Computed values

With DFT (PBEsol), we obtain for Nb₃W₃Co₆Ag (No. 8) an average nearest-neighbor distance at the 12-coordinate Ag site of 2.654 Å.

Calculations on HfTiZr2O8 (I-42m) (+2.25% biaxial strain in the (001) plane, other dimensions held) with r2SCAN meta-GGA yield a static dielectric constant of 41.1.

With DFT (PBE), we obtain for fluorite-type PbF₂ (remark: without LO-TO splitting) a highest optical phonon frequency at Γ of 240 1/cm. Experimentally, it has a highest zone-centre phonon of 257 cm⁻¹ (300 K, Raman scattering).

With PET-OMat-S (machine-learned potential), we obtain for IrPdNi2Si4 (Pm) an enthalpy of formation of -0.53 eV atom⁻¹.

Calculations on Pb2TiSnO6 (P4mm) (-1.2% uniaxial strain along [001]) with DFT-LDA yield a mh* (harmonic average over directions) of 0.575 m_0, an energy difference ΔE with respect to the unstrained lattice of 0.848 meV/atom and a uniaxial tensile stress (negative in compression) of -1.529 GPa.

Calculations on Mg₂ZnO₃ (No. 164) with r2SCAN meta-GGA yield an electron effective mass of 0.34 m_0.

With DFT (PBEsol), we obtain for a sheet of VTe₂ a work function Φ of 4.61 eV.

Calculations on In (Cmce) with r2SCAN meta-GGA yield a calculated E_gap of 0.00 eV. Measurements on In (I4/mmm) find a band gap of 0 eV (a metal, no gap).

Calculations on Au₃Cu₄ (No. 44) with DFT (PBEsol) yield a DOS near EF (about ±0.2 eV) of 0.271 states/eV per atom.

Calculations on In₂BSb₃ (No. 164) with r2SCAN meta-GGA yield a volume of 24.2 A^3/atom.

Calculations on Ta₂O₅ (No. 59) with BLYP yield a volume of 14.5 A^3/atom. Experiment gives Ta2O5 (Pmmm) a volume of 12.73 Å³/atom (diffraction).

Calculations on LiAlS₂ (No. 156) with DFT (PBEsol) yield a min. optical phonon freq. at Γ (imag. as negative) of 79.34 1/cm, an average electronic part of the relative permittivity of 4.550 and a zero-frequency electronic refractive index (directional average) of 2.133.